{"formula": "Zr3Pt2Si4", "sg": "C2/m, #12", "case": "biaxial ε∥ = +0.75%, (010) plane", "xc": "DFT (r2SCAN)", "lattice constant a [Å]": 10.01, "length of lattice vector b [Å]": 4.015, "length of lattice vector c [Å]": 8.020, "mass per unit volume [g/cm^3]": 8.492, "avg. NN distance rNN [Å]": 2.510, "shortest Pt–neighbor distance in the first coordination shell [Å]": 2.343}
{"formula": "C6H8O4", "sg": "P1", "lab value": "a = 4.558, b = 4.747, c = 8.15 Å (293 K, X-ray diffraction, on the paper's own axes)", "xc": "HSE06+D3", "lattice constant a [Å]": 4.436, "length of lattice vector b [Å]": 4.624, "length of lattice vector c [Å]": 8.106, "mass per unit volume [g/cm^3]": 1.523, "avg. NN distance rNN [Å]": 1.093, "shortest O–neighbor distance in the first coordination shell [Å]": 0.975}
{"formula": "Ti2Co3Ir", "sg": "R-3m, #166", "xc": "DFT (r2SCAN)", "lattice constant a [Å]": 4.690, "length of lattice vector c [Å]": 12.14, "mass per unit volume [g/cm^3]": 10.02, "avg. NN distance rNN [Å]": 2.500}
{"formula": "Sr3Ta2TiO9", "sg": "P-3m1", "case": "-1.6% uniaxial strain along [11-20]", "xc": "DFT (r2SCAN)", "lattice constant a [Å]": 5.643, "length of lattice vector c [Å]": 6.964, "mass per unit volume [g/cm^3]": 7.132, "avg. NN distance rNN [Å]": 2.144, "shortest Ti–neighbor distance in the first coordination shell [Å]": 1.984, "longest Ti bond length in the first coordination shell [Å]": 2.002}
{"formula": "Cu2CrSiSe4", "sg": "Pmn21, #31", "xc": "DFT (r2SCAN)", "lattice constant a [Å]": 8.061, "length of lattice vector b [Å]": 6.518, "length of lattice vector c [Å]": 6.561, "mass per unit volume [g/cm^3]": 5.039, "avg. NN distance rNN [Å]": 2.348, "shortest Si–neighbor distance in the first coordination shell [Å]": 2.289}
{"formula": "VTi5C6", "sg": "C2/m", "case": "-0.75% biaxial strain in the (100) plane", "xc": "DFT (r2SCAN)", "lattice constant a [Å]": 5.277, "length of lattice vector b [Å]": 9.053, "length of lattice vector c [Å]": 5.226, "mass per unit volume [g/cm^3]": 5.105, "avg. NN distance rNN [Å]": 2.124, "shortest C–neighbor distance in the first coordination shell [Å]": 2.112}
{"formula": "InSnGaF6", "sg": "P3, #143", "xc": "rev-vdW-DF2", "lattice constant a [Å]": 5.764, "length of lattice vector c [Å]": 5.079, "mass per unit volume [g/cm^3]": 4.741, "avg. NN distance rNN [Å]": 2.040}
{"formula": "spinel nickel germanate", "case": "at a pressure of 5 GPa", "lab value": "Ni2GeO4 (spinel, Fd-3m) at ambient pressure: a = 8.221 Å", "xc": "hybrid DFT (HSE06)", "lattice constant a [Å]": 8.165, "mass per unit volume [g/cm^3]": 6.198, "avg. NN distance rNN [Å]": 1.844, "shortest Ni–neighbor distance in the first coordination shell [Å]": 2.043, "longest Ni bond length in the first coordination shell [Å]": 2.043, "volume change [%]": -2.276}
{"formula": "Nb2Pt3S6Se4", "sg": "P3m1, #156", "xc": "r2SCAN+D3(BJ)", "lattice constant a [Å]": 3.536, "length of lattice vector c [Å]": 28.02, "mass per unit volume [g/cm^3]": 7.000, "avg. NN distance rNN [Å]": 2.472}
{"formula": "Al4CN2O", "sg": "I-42m, #121", "xc": "hybrid DFT (HSE06)", "lattice constant a [Å]": 4.384, "length of lattice vector c [Å]": 8.953, "mass per unit volume [g/cm^3]": 3.164, "avg. NN distance rNN [Å]": 1.905}
{"formula": "LaPtPdAl2", "sg": "P4/nmm, #129", "xc": "DFT (PBEsol)", "lattice constant a [Å]": 4.354, "length of lattice vector c [Å]": 10.10, "mass per unit volume [g/cm^3]": 8.576, "avg. NN distance rNN [Å]": 2.661}
{"formula": "ZrSnPt2Se8", "sg": "P1", "case": "-1% biaxial strain in the (001) plane", "xc": "r2SCAN+rVV10", "lattice constant a [Å]": 7.037, "length of lattice vector b [Å]": 7.044, "length of lattice vector c [Å]": 13.27, "mass per unit volume [g/cm^3]": 7.218, "avg. NN distance rNN [Å]": 2.553, "shortest Zr–neighbor distance in the first coordination shell [Å]": 2.597}
{"formula": "Ta2Sn3SSe9", "sg": "P3m1, #156", "xc": "r2SCAN+rVV10", "lattice constant a [Å]": 3.686, "length of lattice vector c [Å]": 31.04, "mass per unit volume [g/cm^3]": 6.641, "avg. NN distance rNN [Å]": 2.648}
{"formula": "InAl3S4", "sg": "P63mc", "case": "+3% biaxial strain in the (0001) plane", "xc": "HSE06+D3", "lattice constant a [Å]": 3.731, "length of lattice vector c [Å]": 32.11, "mass per unit volume [g/cm^3]": 2.779, "avg. NN distance rNN [Å]": 2.389, "shortest Al–neighbor distance in the first coordination shell [Å]": 2.353, "longest Al bond length in the first coordination shell [Å]": 2.575}
{"formula": "C46H26Br6N8O12", "sg": "P-1, #2", "xc": "rVV10", "lattice constant a [Å]": 9.962, "length of lattice vector b [Å]": 10.10, "length of lattice vector c [Å]": 12.02, "mass per unit volume [g/cm^3]": 2.035, "avg. NN distance rNN [Å]": 1.223, "shortest C–neighbor distance in the first coordination shell [Å]": 1.086}
{"formula": "Sr2WAgO6", "sg": "C2/m", "case": "+3.6% uniaxial strain along [001]", "xc": "DFT (r2SCAN)", "lattice constant a [Å]": 10.27, "length of lattice vector b [Å]": 5.529, "length of lattice vector c [Å]": 5.852, "mass per unit volume [g/cm^3]": 6.728, "avg. NN distance rNN [Å]": 2.064, "shortest Sr–neighbor distance in the first coordination shell [Å]": 2.485}
{"formula": "SnSi2O6", "sg": "C222, #21", "case": "biaxial ε∥ = +1.2%, (001) plane", "xc": "DFT (r2SCAN)", "lattice constant a [Å]": 5.251, "length of lattice vector b [Å]": 9.669, "length of lattice vector c [Å]": 5.775, "mass per unit volume [g/cm^3]": 3.068, "avg. NN distance rNN [Å]": 1.649, "shortest O–neighbor distance in the first coordination shell [Å]": 1.612}
{"formula": "Ga3Al3N4P2", "sg": "P3m1, #156", "xc": "DFT (r2SCAN)", "lattice constant a [Å]": 3.352, "length of lattice vector c [Å]": 16.72, "mass per unit volume [g/cm^3]": 4.166, "avg. NN distance rNN [Å]": 2.006}
{"formula": "Pb2YNbO6", "sg": "C2/m, #12", "case": "biaxial ε∥ = +2.4%, (001) plane", "xc": "hybrid DFT (HSE06)", "lattice constant a [Å]": 10.23, "length of lattice vector b [Å]": 5.984, "length of lattice vector c [Å]": 5.884, "mass per unit volume [g/cm^3]": 7.888, "avg. NN distance rNN [Å]": 2.141, "shortest Y–neighbor distance in the first coordination shell [Å]": 2.260}
{"formula": "In3GaNAs3", "sg": "R3m, #160", "case": "at a pressure of 2 GPa", "xc": "DFT (r2SCAN)", "lattice constant a [Å]": 4.031, "length of lattice vector c [Å]": 40.00, "mass per unit volume [g/cm^3]": 5.780, "avg. NN distance rNN [Å]": 2.412, "shortest In–neighbor distance in the first coordination shell [Å]": 2.143, "longest In bond length in the first coordination shell [Å]": 2.593}
{"formula": "ordered Sn0.2Si0.8", "sg": "I-4m2, #119", "case": "biaxial ε∥ = +1%, (001) plane", "xc": "DFT (r2SCAN)", "lattice constant a [Å]": 4.036, "length of lattice vector c [Å]": 28.22, "mass per unit volume [g/cm^3]": 3.339, "avg. NN distance rNN [Å]": 2.431, "shortest Sn–neighbor distance in the first coordination shell [Å]": 2.562, "longest Sn bond length in the first coordination shell [Å]": 2.562}
{"formula": "SrSn3Ti4O12", "sg": "Amm2, #38", "xc": "DFT (r2SCAN)", "lattice constant a [Å]": 7.630, "length of lattice vector b [Å]": 7.592, "length of lattice vector c [Å]": 9.210, "mass per unit volume [g/cm^3]": 5.149, "avg. NN distance rNN [Å]": 1.960, "shortest Sn–neighbor distance in the first coordination shell [Å]": 2.266}
{"formula": "V8O15", "sg": "P-1", "case": "+2.25% uniaxial strain along [010]", "lab value": "V8O15 (P-1): a = 5.431, b = 7.015, c = 13.147 Å (single crystal, single-crystal X-ray diffraction, on the paper's own axes)", "xc": "DFT (r2SCAN)", "lattice constant a [Å]": 5.398, "length of lattice vector b [Å]": 7.148, "length of lattice vector c [Å]": 13.07, "mass per unit volume [g/cm^3]": 4.671, "avg. NN distance rNN [Å]": 1.857, "shortest V–neighbor distance in the first coordination shell [Å]": 1.730}
{"formula": "Rh2O3(II)-type ferric oxide", "lab value": "Fe2O3 (haematite, R-3c): density = 5.2 g/cm³", "xc": "DFT (r2SCAN)", "lattice constant a [Å]": 7.459, "length of lattice vector b [Å]": 5.102, "length of lattice vector c [Å]": 5.255, "mass per unit volume [g/cm^3]": 5.304, "avg. NN distance rNN [Å]": 1.978, "shortest Fe–neighbor distance in the first coordination shell [Å]": 1.977}
{"formula": "TiRh2Al5", "sg": "Cm, #8", "case": "ε_[001] = -0.8%, uniaxial", "xc": "DFT (r2SCAN)", "lattice constant a [Å]": 18.38, "length of lattice vector b [Å]": 2.961, "length of lattice vector c [Å]": 4.351, "mass per unit volume [g/cm^3]": 5.457, "avg. NN distance rNN [Å]": 2.549, "shortest Ti–neighbor distance in the first coordination shell [Å]": 2.672}
{"formula": "Al4N2AsSb", "sg": "P3m1, #156", "case": "at a pressure of 20 GPa", "xc": "DFT (PBEsol)", "lattice constant a [Å]": 2.990, "length of lattice vector c [Å]": 14.05, "mass per unit volume [g/cm^3]": 5.080, "avg. NN distance rNN [Å]": 2.085, "shortest N–neighbor distance in the first coordination shell [Å]": 1.817, "longest N bond length in the first coordination shell [Å]": 1.877}
{"formula": "K2CoTe2", "sg": "Ibam, #72", "case": "spin polarization neglected", "xc": "DFT (PBEsol)", "lattice constant a [Å]": 7.176, "length of lattice vector b [Å]": 13.72, "length of lattice vector c [Å]": 6.488, "mass per unit volume [g/cm^3]": 4.079, "avg. NN distance rNN [Å]": 2.868}
{"formula": "In3GaAs2Sb2", "sg": "Pmm2, #25", "case": "biaxial ε∥ = +3%, (001) plane", "xc": "DFT (r2SCAN)", "lattice constant a [Å]": 4.526, "length of lattice vector b [Å]": 4.547, "length of lattice vector c [Å]": 12.07, "mass per unit volume [g/cm^3]": 5.400, "avg. NN distance rNN [Å]": 2.697, "shortest As–neighbor distance in the first coordination shell [Å]": 2.593}
{"formula": "TiAu2", "sg": "I4/mmm, #139", "case": "biaxial ε∥ = +0.75%, (110) plane", "lab value": "unstrained TiAu2 (C11b, I4/mmm): a = 3.419, c = 8.514 Å", "xc": "DFT (PBEsol)", "lattice constant a [Å]": 3.428, "length of lattice vector c [Å]": 8.563, "mass per unit volume [g/cm^3]": 14.59, "avg. NN distance rNN [Å]": 2.790, "shortest Ti–neighbor distance in the first coordination shell [Å]": 2.790, "longest Ti bond length in the first coordination shell [Å]": 2.874}
{"formula": "NbRh", "sg": "Pmma, #51", "lab value": "a = 4.51, b = 2.813, c = 4.808 Å (diffraction, on the paper's own axes)", "xc": "DFT (r2SCAN)", "lattice constant a [Å]": 4.582, "length of lattice vector b [Å]": 2.808, "length of lattice vector c [Å]": 4.889, "mass per unit volume [g/cm^3]": 10.34, "avg. NN distance rNN [Å]": 2.741}
{"formula": "CuCN2", "sg": "R-3m", "case": "-4.5% uniaxial strain along [0001]", "xc": "DFT (r2SCAN)", "lattice constant a [Å]": 3.231, "length of lattice vector c [Å]": 13.33, "mass per unit volume [g/cm^3]": 4.280, "avg. NN distance rNN [Å]": 1.449, "shortest N–neighbor distance in the first coordination shell [Å]": 1.228, "longest N bond length in the first coordination shell [Å]": 1.228}
{"formula": "GaB4P4Sb", "sg": "Imm2, #44", "xc": "DFT (r2SCAN)", "lattice constant a [Å]": 3.410, "length of lattice vector b [Å]": 3.413, "length of lattice vector c [Å]": 24.75, "mass per unit volume [g/cm^3]": 4.135, "avg. NN distance rNN [Å]": 2.062}